rhombohedral NiBa3O4 (R-3c, No. 167) / MN15 / calculated widest gap near the Fermi level 5.237 eV / calculated gap between filled and empty levels 5.237 eV / largest spin moment on one atom 1.472 μB
monoclinic TiSi7C8 (Cm, No. 8), neutral carbon-on-silicon antisite (site 5 of 7), simulation box of 64 atoms / DFT-HSE06 / calculated widest gap near the Fermi level 2.464 eV / calculated gap between filled and empty levels 2.464 eV
Rb2CaZn2Se4 (C2/m) / GW (G0W0@PBEsol) / calculated widest gap near the Fermi level 2.828 eV / calculated gap between filled and empty levels 2.828 eV
Na2CdGe2S6 (Cc), Au substituting for Cd, 1 in 4 / PBEsol0 / calculated widest gap near the Fermi level 1.831 eV / calculated gap between filled and empty levels 1.615 eV / net spin moment of the cell 1 μB / largest spin moment on one atom 0.286 μB
SrRhO6I (P312) / DFT-HSE06 / calculated widest gap near the Fermi level 3.336 eV / calculated gap between filled and empty levels 3.336 eV
rhombohedral GaCr3Mn2S8 (R-3m, No. 166), substitutional iron impurity at the manganese site, on 1 of 4 sublattice sites / DFT-HSE06 (remark: doubtful) / calculated widest gap near the Fermi level 1.461 eV
monoclinic ordered GaP0.5As0.5 (Cm, No. 8), +2% in-plane biaxial strain, (010)-oriented (pseudocubic {110}) / DFT-HSE06 / calculated widest gap near the Fermi level 1.703 eV / calculated gap between filled and empty levels 1.703 eV [measured: unstrained GaP0.5As0.5 (alloy, F-43m): band gap = 2.0 eV (300 K)]
Tl2PbZrS4 (C2/c), neutral Zr-on-Pb antisite, 32-atom cell / DD-r2SCANH (remark: doubtful: the moment doesn't fit the electron count, so bands are partly filled on this k-mesh) / calculated widest gap near the Fermi level 0.769 eV / calculated gap between filled and empty levels 0.000 eV / net spin moment of the cell 1.5 μB / largest spin moment on one atom 0.508 μB